Computed values

DFT-PBE predicts that orthorhombic HfPdSi (Pnma, #62) has a crystallographic density Dx of 10.66 g/cm^3, an average nearest-neighbor distance of 2.575 Å, a lattice parameter a of 6.597 Å, a lattice parameter b of 3.888 Å, a lattice parameter c of 7.606 Å and an average of the 4 shortest interatomic distances from the Pd site of 2.518 Å. In the lab, it shows a = 6.57, b = 3.874, c = 7.565 Å (diffraction, on the paper's own axes).

DFT-PBE gives CuPt-type AlInP2 a crystallographic density Dx of 3.597 g/cm^3 and an average nearest-neighbor distance of 2.428 Å.

DFT-r2SCAN gives cubic Si7Sn (P-43m, #215) (under uniaxial strain of +1% in the [110] direction) a crystallographic density Dx of 3.000 g/cm^3, an average nearest-neighbor distance of 2.399 Å, a shortest center-to-vertex distance in the Si coordination polyhedron of 2.380 Å and a longest Si bond length in the first coordination shell of 2.536 Å.

DFT-PBEsol gives triclinic SeTeZn2 (P1, #1) a crystallographic density Dx of 5.583 g/cm^3 and an average nearest-neighbor distance of 2.494 Å.

DFT-PBEsol predicts that cubic CuLa2S6Zr (Fm-3m, #225) has a crystallographic density Dx of 4.924 g/cm^3, an average nearest-neighbor distance of 2.512 Å, a lattice parameter a of 9.447 Å and an average of the 6 shortest interatomic distances from the Zr site of 2.437 Å.

DFT-r2SCAN predicts that tetragonal AlBiLa2O6 (P4/mmm, #123) has a crystallographic density Dx of 7.254 g/cm^3, an average nearest-neighbor distance of 2.122 Å, a lattice parameter a of 5.727 Å, a lattice parameter c of 4.256 Å and an average of the 6 shortest interatomic distances from the Bi site of 2.194 Å.

DFT-PBEsol predicts that orthorhombic phosphorus pentaselenide (Fdd2, #43) has a crystallographic density Dx of 3.848 g/cm^3, an average nearest-neighbor distance of 2.167 Å, a lattice parameter a of 10.12 Å, a lattice parameter b of 22.52 Å, a lattice parameter c of 6.920 Å and a mean distance between the Se site and its first-shell neighbors of 2.256 Å.

DFT-PBEsol gives monoclinic AlAs3BiGa3 (Pm, #6) a crystallographic density Dx of 5.593 g/cm^3, an average nearest-neighbor distance of 2.489 Å, a lattice parameter a of 7.155 Å, a lattice parameter b of 4.113 Å, a lattice parameter c of 7.165 Å and a conventional unit-cell parameter β of 109.4 degrees.

DFT-PBE predicts that Pb2CGe (P63mc) has a crystallographic density Dx of 8.056 g/cm^3, an average nearest-neighbor distance of 2.455 Å, a lattice parameter a of 4.102 Å, a lattice parameter c of 14.12 Å and a mean distance between the Pb site and its first-shell neighbors of 2.424 Å.

DFT-PBE predicts that tetragonal Al2RhRu (P4/mmm, #123) has a crystallographic density Dx of 7.937 g/cm^3, an average nearest-neighbor distance of 2.598 Å, a lattice parameter a of 4.235 Å, a lattice parameter c of 3.008 Å and an average of the 8 shortest interatomic distances from the Ru site of 2.598 Å.

DFT-r2SCAN gives NaAu3S2 (C2/m) (at 6 GPa) a crystallographic density Dx of 9.473 g/cm^3, an average nearest-neighbor distance of 2.397 Å, a shortest center-to-vertex distance in the S coordination polyhedron of 2.278 Å, a longest S bond length in the first coordination shell of 2.427 Å and a (V − V0)/V0 of -15.02 %.

PBE+D3(BJ) predicts that tetragonal CdCl4Hg (P-4m2, #115) has a crystallographic density Dx of 4.787 g/cm^3, an average nearest-neighbor distance of 2.537 Å, a lattice parameter a of 4.402 Å, a lattice parameter c of 8.142 Å and an average of the 2 shortest interatomic distances from the Cl site of 2.537 Å.

DFT-PBEsol predicts that cubic HfO2 (Fm-3m) has a crystallographic density Dx of 10.88 g/cm^3, an average nearest-neighbor distance of 2.185 Å, a lattice parameter a of 5.047 Å and an average of the 8 shortest interatomic distances from the Hf site of 2.185 Å. In the lab, HfO2 (Fm-3m) shows a density of 10.43 g/cm³ (cubic) and a = 5.12 Å (fluorite).

DFT-PBEsol predicts that monoclinic Br4RbTl (P21/c, #14) has a crystallographic density Dx of 4.628 g/cm^3, an average nearest-neighbor distance of 2.833 Å, a lattice parameter a of 8.221 Å, a lattice parameter b of 7.345 Å, a lattice parameter c of 7.424 Å and a conventional unit-cell parameter β of 102.7 degrees.

rev-vdW-DF2 gives zincblende tin telluride a crystallographic density Dx of 4.456 g/cm^3, an average nearest-neighbor distance of 3.101 Å, a lattice parameter a of 7.161 Å and a shortest Sn–X distance (X any atom) of 3.101 Å. In the lab, SnTe (Fm-3m) shows a density of 6.5 g/cm³.

DFT-PBE predicts that rhombohedral GeSi9 (R3m, #160) has a crystallographic density Dx of 2.605 g/cm^3, an average nearest-neighbor distance of 2.371 Å, a lattice parameter a of 3.886 Å, a lattice parameter c of 47.58 Å and an average of the 4 shortest interatomic distances from the Ge site of 2.402 Å.

DFT-PBEsol predicts that trigonal CdO12PbSb4 (P-31m, #162) has a crystallographic density Dx of 6.740 g/cm^3, an average nearest-neighbor distance of 2.047 Å, a lattice parameter a of 5.288 Å, a lattice parameter c of 10.16 Å and an average of the 6 shortest interatomic distances from the Cd site of 2.328 Å.

DFT-r2SCAN gives trigonal HfN4Zr3 (P-3m1, #164) (P-3m1 ordered phase, 12% dissimilar pairs) a crystallographic density Dx of 8.844 g/cm^3, an average nearest-neighbor distance of 2.281 Å, a lattice parameter a of 3.173 Å and a lattice parameter c of 21.89 Å.

DFT-r2SCAN gives rhombohedral Re3S4Te4W (R3m, #160) a crystallographic density Dx of 8.742 g/cm^3, an average nearest-neighbor distance of 2.495 Å, a lattice parameter a of 7.155 Å, a lattice parameter c of 17.75 Å and an average of the 3 shortest interatomic distances from the W site of 2.338 Å.

DFT-PBEsol predicts that zincblende gallium antimonide has a crystallographic density Dx of 5.567 g/cm^3, an average nearest-neighbor distance of 2.647 Å, a lattice parameter a of 6.113 Å and an average of the 4 shortest interatomic distances from the Ga site of 2.647 Å. In the lab, it shows a density of 5.61 g/cm³ (cubic) and a = 6.094 Å (cubic, 298 K).

DFT-PBE predicts that hexagonal Sn2W (P6222, #180) has a crystallographic density Dx of 11.73 g/cm^3, an average nearest-neighbor distance of 2.922 Å, a lattice parameter a of 5.242 Å, a lattice parameter c of 7.517 Å and an average of the 10 shortest interatomic distances from the Sn site of 2.988 Å.

DFT-PBE predicts that monoclinic Ge2N2O (Cc, #9) has a crystallographic density Dx of 6.314 g/cm^3, an average nearest-neighbor distance of 1.919 Å, a lattice parameter a of 8.758 Å, a lattice parameter b of 5.020 Å, a lattice parameter c of 5.424 Å and a conventional unit-cell parameter β of 123.4 degrees.

DFT-PBE gives hexagonal BiHgSr (P63/mmc, #194) a crystallographic density Dx of 8.279 g/cm^3, an average nearest-neighbor distance of 3.274 Å, a lattice parameter a of 5.316 Å, a lattice parameter c of 8.151 Å and an average of the 3 shortest interatomic distances from the Hg site of 3.069 Å.

DFT-PBE predicts that tetragonal strontium fluoride (P42/mnm, #136) has a crystallographic density Dx of 3.462 g/cm^3, an average nearest-neighbor distance of 2.436 Å, a lattice parameter a of 5.569 Å, a lattice parameter c of 3.886 Å and a shortest Sr–X distance (X any atom) of 2.436 Å. In the lab, SrF2 (Fm-3m) shows a density of 4.24 g/cm³ (293 K).